Calculated properties

| Formula | Symmetry | Case | Theory | Remark | Result | measured |
|---|---|---|---|---|---|---|
| InBPAs | Pmm2 | - | PET-OMat-S (machine-learned potential) | without LO-TO splitting | maximum zone-center phonon frequency (no LO-TO splitting) 580 cm-1 | - |
| Mg | Fm-3m | - | RPBE | - | density of electronic states g(E) within roughly 0.2 eV on either side of the Fermi level 0.473 states/eV per atom; Fermi-surface average of v_F 11.45 10⁵ m/s; Hill shear modulus 14.94 GPa; Young's modulus (Voigt–Reuss–Hill average) 38.54 GPa; elastic modulus C11 42.52 GPa; elastic modulus C12 24.49 GPa | Mg (P63/mmc): Young's modulus = 45 GPa (soft); Mg (hcp, P63/mmc): shear modulus = 17 GPa |
| rhombohedral Zn2RbBO3H2 | R32 | - | SevenNet-0 (machine-learned potential) | doubtful: it relaxed to a cell whose proportions differ from the given one's by over 8%; without LO-TO splitting | maximum zone-center phonon frequency (no LO-TO splitting) 1528 cm-1 | - |
| cubic BaF2 | Fm-3m | - | PBEsol | without LO-TO splitting | maximum zone-center phonon frequency (no LO-TO splitting) 242 cm-1 | highest zone-centre phonon = 240.9 cm⁻¹ (fluorite, single crystal, 300 K, Raman spectroscopy) |
| Mg4GeSiO8 | P3m1 | - | MACE-MPA-0 (machine-learned potential) | - | volume per atom 11 Å^3/atom | - |
| trigonal Bi2Mg2Ca | P-3m1 | - | r2SCAN | - | B_0 38 GPa | bulk modulus = 36 GPa (resonant ultrasound spectroscopy) |
| tetragonal AlLuBi2O6 | P4/mmm | - | r2SCAN | - | calculated E_gap 0.0 eV | - |
| monoclinic MoNbS4 | Cm | - | r2SCAN+rVV10 | - | density of electronic states g(E) within roughly 0.2 eV on either side of the Fermi level 0.429 states/eV per atom | - |
| trigonal Cu2MgCd3O6 | P31m | - | r2SCAN | - | density of electronic states g(E) within roughly 0.4 eV on either side of the Fermi level 0.354 states/eV per atom; spin polarization near the Fermi level -91.27 %; maximum site-projected spin moment 0.633 μB | - |
| cubic AlRuCo | F-43m | - | SevenNet-l3i5 (machine-learned potential) | - | volume per atom 15 Å^3/atom | - |
| ScCu2InO4 | C2/m | - | PBEsol | - | ΔH_f -1.8 eV per atom | - |
| H2CdGeO4 | Pm | -1% biaxial strain in the (001) plane | PBEsol | - | average electron effective mass 0.26 m_0 | - |